Computed values

[HSE] KNbF6 (potassium hexafluoroniobate(V)) (space group No. 225): volume = 24 Å³/atom; vs observed: KNbF6 (P-4c2): volume = 16.85 Å³/atom (diffraction)
[r²SCAN] HfZrVN3 (space group No. 186): volume = 11 Å³/atom
[LDA] Tl2SnPbSe3 (space group No. 8): volume = 28 Å³/atom
[r²SCAN] CdSe (cadmium(II) selenide) (space group No. 152): volume = 26 Å³/atom; vs observed: CdSe (P63mc): volume = 28.05 Å³/atom (diffraction)
[AM05] AgCdHgGaTe4 (space group No. 82): volume = 32 Å³/atom
[HISS] W8Hg (space group I4/mmm): volume = 16 Å³/atom
[PET-OMAD-S (machine-learned potential)] Be5STe4 (space group No. 44): volume = 20 Å³/atom
[r²SCAN] MgTiCuZn (space group No. 216): volume = 15 Å³/atom
[HSE] Bi2InSbSe6 (space group No. 6): volume = 30 Å³/atom
[PET-OMat-S (machine-learned potential)] Cd2Si2As3N (space group No. 5): volume = 21 Å³/atom
[PET-OMat-S (machine-learned potential)] VCo2 (space group No. 71): volume = 11 Å³/atom
[HSE] ZrMoNi2Ge4 (space group No. 99): volume = 15 Å³/atom
[Hartree-Fock] NaCaLuH6 (space group No. 174), pressure: 2.5 GPa: volume = 11 Å³/atom
[LDA] BeCdGeS2O2 (space group C2): volume = 15 Å³/atom
[r2SCAN+D3(BJ)] ScPS2Se2 (space group No. 5): volume = 24 Å³/atom
[HISS+SOC] Tl3OI (space group Pm-3m): volume = 30 Å³/atom
[optPBE-vdW] IrCuZnGa (space group No. 119): volume = 14 Å³/atom
[optB88-vdW] Sn2ZrS4Te2 (space group P3m1): volume = 27 Å³/atom
[r2SCAN+rVV10] Sr2Fe2OS2F2 (space group No. 139): volume = 16 Å³/atom; vs observed: volume = 16.32 Å³/atom (293 K, diffraction)
[r2SCAN+D3(BJ)] InAlGa2TeSe3 (space group Cm), -0.8% biaxial strain in the (100) plane: volume = 27 Å³/atom
[r²SCAN] magnetite (Fe3O4) (space group Fd-3m), at 15 GPa: volume = 10 Å³/atom; vs observed: Fe3O4 (Fd-3m) at ambient pressure: volume = 10.51 Å³/atom (14 K, diffraction)
[HSE06+D3(BJ)] Ga2In2Te5Se (space group No. 8): volume = 29 Å³/atom
[GGA-PBEsol] LiLuNiSn (space group No. 216), biaxially strained by +1% in the (001) plane: volume = 16 Å³/atom
[r2SCAN+rVV10] Na2Pd3Se4 (space group No. 69): volume = 22 Å³/atom